At the evGW0@r²SCAN level, monoclinic Cd2BaCs2Se4 (space group C2/m, monoclinic) shows a calculated max. energy gap near E_F of 2.855 eV and a calculated E_LUMO − E_HOMO of 2.855 eV.
According to GGA-PBEsol, tetragonal BeNaSb (space group P4/nmm, tetragonal) has an average volume per atom of 21.1 A^3/atom. In experiments on BeNaSb (P63/mmc), the volume is 23.10 Å³/atom (diffraction).
According to DFT-LDA, Si replacing C (Si_C) (next to 3 Ni and 6 Ti) in hexagonal NiTiC (space group P-62m, hexagonal) (1 in every 9 substituted) has a density of states within about 0.4 eV of the Fermi energy of 0.541 states/eV per atom.
According to r²SCAN+D3(BJ)-ATM, a neutral At vacancy (V_At) (2-fold site) in triclinic HfAt4 (space group P-1, triclinic) (supercell of 30 atoms, under hafnium-rich conditions) (remark: doubtful: it includes the strain energy of another functional's geometry) has a defect formation energy of 1.65 eV.
At the GGA-PBEsol level, vanadium replacing W (site 2 of 2) in hexagonal Cr2W3N5 (space group P-6m2, hexagonal) (1 in every 12 substituted) shows a density of states within about 0.4 eV of the Fermi energy of 0.665 states/eV per atom.
According to PET-MAD-S 1.6 (machine-learned potential), monoclinic Ag3KClF5 (space group Pm, monoclinic) (remark: doubtful: the cell and its end members may not have kept one structure) has a KAg3Cl6–KAg3F6 mixing energy (Cmmm endmembers as reference) of 15.14 meV per atom.
According to r²SCAN+SOC, monoclinic AlRu6Zr5 (space group C2/m, monoclinic) has a density of states within about 0.4 eV of the Fermi energy of 0.262 states/eV per atom.
According to BEEF-vdW, a neutral S vacancy (V_S) in tetragonal Ga3S4 (space group I4_1/amd, tetragonal) (supercell of 28 atoms, under sulfur-rich conditions) (remark: doubtful: it includes the strain energy of another functional's geometry) has a defect formation energy of 0.88 eV.